Calculated properties

- D0a TaNi$_3$, -2.4% axial strain in the [001] direction: DFT-PBEsol V/N 12 Å³ per atom [measured: unstrained TaNi3 (Pmmn): volume 12.22 Å³/atom (diffraction)]
- cubic perovskite BaGeO$_3$, P = 8 GPa: DFT-PBEsol V/N 11 Å³ per atom
- Pt-Fe compound PtFe (space group P-6m2, no. 187): DFT-PBEsol V/N 13 Å³ per atom [measured: PtFe (P4/mmm): volume 13.70 Å³/atom (diffraction)]
- ordered Ga$_{0.5}$Al$_{0.5}$P (space group P3m1, no. 156), +1% axial strain in the [1-100] direction: DFT-PBE V/N 21 Å³ per atom
- Ta2Ru2IrCo3 (space group C2/m), -0.75% biaxial strain in the (001) plane: PET-MAD-S 1.6 (machine-learned potential) V/N 13 Å³ per atom
- InAl$_2$PAs$_2$ (space group I-4m2, no. 119), P = 0.5 GPa: GFN1-xTB (tight binding) V/N 23 Å³ per atom
- lanthanum palladium silicide (LaPd$_2$Si$_2$) (space group I4/mmm, no. 139): DFT-PBE V/N 18 Å³ per atom
- Ag$_2$PbGeTe$_4$ (space group Ama2, no. 40): DFT-r2SCAN V/N 32 Å³ per atom